Calculated properties

reidite (zirconium orthosilicate) was studied in r²SCAN+rVV10, where its bulk modulus B_0 equals 252 GPa. Experiment gives ZrSiO4 (zircon, tetragonal, I41/amd) a bulk modulus of 230 GPa (earlier measurement).
Within r2SCAN meta-GGA, rhombohedral scandium zirconium nitride (Sc8ZrN6) (R-3, no. 148) is found to have a bulk modulus B_0 of 133 GPa.
Within r2SCAN meta-GGA, rhombohedral uranium ruthenium phosphide (U2Ru3P) (R-3m, no. 166) is found to have a bulk modulus B_0 of 213 GPa.
orthorhombic intermetallic Zr2Zn3Al (Pmm2, no. 25) was studied in r2SCAN meta-GGA, where its bulk modulus B_0 equals 116 GPa.
Within r²SCAN+rVV10, orthorhombic mercury zinc sulfide (Hg2ZnS3) (Cmc21, no. 36) is found to have a bulk modulus B_0 of 68 GPa.
Within r2SCAN meta-GGA, tetragonal intermetallic Ca3YPt4 (I4/mmm, no. 139) is found to have a bulk modulus B_0 of 85 GPa.
tetragonal potassium aluminum telluride (KAlTe2) (I4/mcm, no. 140) was studied in r²SCAN+rVV10, where its bulk modulus B_0 equals 24 GPa.
Within r2SCAN meta-GGA, monoclinic Mg2Ge2SbP3 (C2, no. 5) is found to have a bulk modulus B_0 of 62 GPa.